Calculated properties

| formula | space group | case | theory | result | measured |
|---|---|---|---|---|---|
| ordered GaSe₀.₆₂₅S₀.₃₇₅ | No. 6 | - | HSE06@PBE | theoretical direct gap Eg,dir 1.872 eV | - |
| cassiterite (stannic oxide) | - | uniaxially strained by -1% along [001] | GGA-PBEsol | total energy per atom referenced to zero strain 1.211 meV/atom; uniaxial stress σ (positive in tension) -3.065 GPa | - |
| β-cristobalite silicon dioxide | No. 122 | +0.5% (001) biaxial strain | PW91 | total energy per atom referenced to zero strain 0.013 meV/atom; mean in-plane normal stress in the tension-positive convention 0.234 GPa | - |
| rock-salt ScN | Fm-3m | +3.38% shear strain between [110] and [001] | PW91 | DOS within ~0.2 eV of EF 0.023 states/eV per atom; total energy per atom referenced to zero strain 6.908 meV/atom; σ_shear 5.660 GPa | - |
| hafnium ruthenium niobium oxide (HfRu₂NbO₈) | No. 10 | - | GGA-PBEsol | E_form -2.08 eV per atom | - |
| GeS (germanium monosulfide) | - | two-dimensional (2D) nanosheet, in-plane εxx = εyy = +1% | MACE-MPA-0 (machine-learned potential) | lowest zone-center optical phonon frequency (negative if imaginary) 82.03 cm^-1 | - |
| ZrSi2N4 | P21/m | - | GGA-PBEsol | E_form -1.23 eV per atom | - |
| rock-salt zinc sulphide | No. 225 | - | optB88-vdW | atomic volume 16.8 A^3/atom | ZnS (10-layer polytype, P63mc): volume = 19.76 Å³/atom (diffraction) |